Within PBE+D3(BJ), Bi₂OSe₂ in No. 129 is found to have an atomic volume of 23.8 A^3/atom.

AgInLi₄Sn₂ in No. 166 (uniaxial strain ε = +1.5% along [11-20]) was studied in GGA-PBE, where its lattice constant a equals 4.715 angstrom, its c equals 23.14 angstrom, its mass per unit volume equals 5.398 g/cm^3, its ⟨dNN⟩ equals 2.829 angstrom, its shortest Ag–X distance (X in the first shell) equals 2.833 angstrom and its d_max from Ag to its first coordination shell equals 2.891 angstrom.

Within DFT-LDA, Mo4SSe7 in Cm (+2.4% biaxial strain in the (100) plane) is found to have an electron band mass of 0.71 m0.

2H-CGe (at 4.5 gigapascals) was studied in r2SCAN+D3(BJ), where its calculated electronic band gap equals 2.76 eV.

Within GGA-PBEsol, Fe3TlTe3 in P63/m is found to have a magnetic moment per atom of 0.87 μB per atom.

Measurements on unstrained CdSe (P63mc) find a volume of 28.05 Å³/atom (diffraction). Within bond-order (force field), wurtzite CdSe in P63mc (+0.8% biaxial strain in the (11-20) plane) is found to have an atomic volume of 27.9 A^3/atom.

ordered Mg₀.₇₅Hg₀.₂₅O in No. 10 was studied in SevenNet-0 (machine-learned potential) (remark: without LO-TO splitting), where its highest optical phonon frequency at Γ equals 568 cm-1.

Within GGA-PBEsol, YHfC4 in Pmmm is found to have a d_max from Y to its first coordination shell of 2.918 angstrom.

Cd₄MgSe₂Te₃ in No. 119 (uniaxial strain ε = -1.5% along [110]) was studied in GGA-PBEsol, where its lattice constant a equals 4.464 angstrom, its c equals 31.27 angstrom, its mass per unit volume equals 5.410 g/cm^3, its ⟨dNN⟩ equals 2.707 angstrom, its shortest Mg–X distance (X in the first shell) equals 2.593 angstrom and its d_max from Mg to its first coordination shell equals 2.593 angstrom.

cubic BaO₃Ti ((001) in-plane biaxial strain of -1.2%) was studied in PET-OMat-S (machine-learned potential), where its strain energy equals 3.712 meV per atom and its average in-plane stress (tensile positive) equals -3.869 GPa.

Within GGA-PBEsol, BaCa₂O₉Ti₃ in No. 65 (keeping the BaSr₂Ti₃O₉ lattice) is found to have a ⟨dNN⟩ of 2.103 angstrom and a mean distance between the calcium site and the 12 closest atoms of 2.754 angstrom.

ζ-FeZn₁₃ was studied in GGA-PBEsol, where its DOS near EF (about ±0.4 eV) equals 0.294 states/eV per atom.

Au₂Hf in No. 139 was studied in LAK, where its atomic volume equals 19.1 A^3/atom.

Within PET-OMAD-S (machine-learned potential), ordered Ta₀.₂₅Nb₀.₇₅N in No. 187 (uniaxial strain ε = +0.75% along [0001]) is found to have an atomic volume of 10.7 A^3/atom.

LuSnPBr in R3m was studied in DFT-LDA, where its calculated electronic band gap equals 0.00 eV.

Within GGA-PBE, GaAl3P2Sb2 in P-4m2 is found to have an atomic volume of 25.1 A^3/atom.

ordered GaTe₀.₇₅Se₀.₂₅ in No. 187 was studied in r2SCAN+D3(BJ), where its electron band mass equals 0.16 m0.

Within PET-OMAD-S+D3(BJ) (machine-learned potential), N₂RuZr in No. 166 ((0001) in-plane biaxial strain of +1%) (remark: without LO-TO splitting) is found to have a highest optical phonon frequency at Γ of 608 cm-1.

Within SCAN, AsInS₂ in No. 187 is found to have an atomic volume of 22.7 A^3/atom.

Pb₄Se₃SnTe₂ in No. 8 was studied in GGA-PBE, where its E_form equals -0.47 eV/atom.

PdMoTe4 in P-3m1 was studied in r²SCAN, where its DOS near EF (about ±0.2 eV) equals 0.575 states/eV per atom.

Within HSE, GeO₈Si₂Zr in No. 35 is found to have a calculated electronic band gap of 4.34 eV.

When AlSb (F-43m) is measured, the Poisson's ratio is 0.26 (polycrystal, 298 K), the Knoop hardness is 4 GPa, the longitudinal speed of sound is 4.85 km/s (298 K), the transverse speed of sound is 2.84 km/s and the Debye temperature is 292 K (zincblende, 300 K). AlSb in F-43m was studied in PBEsol+D3(BJ), where its polycrystalline Poisson's ratio ν (Hill average) equals 0.283, its calculated Vickers hardness (empirical relation) equals 4.446 GPa, its polycrystalline longitudinal sound velocity equals 4.759 km/s, its polycrystalline transverse sound velocity equals 2.619 km/s and its elastic Debye temperature θD equals 283.6 K.

ReS₆Se₂V₃ in No. 156 (keeping the Mo₃ReS₆Se₂ lattice) was studied in vdW-DF-cx, where its magnetic moment per atom equals 0.13 μB per atom.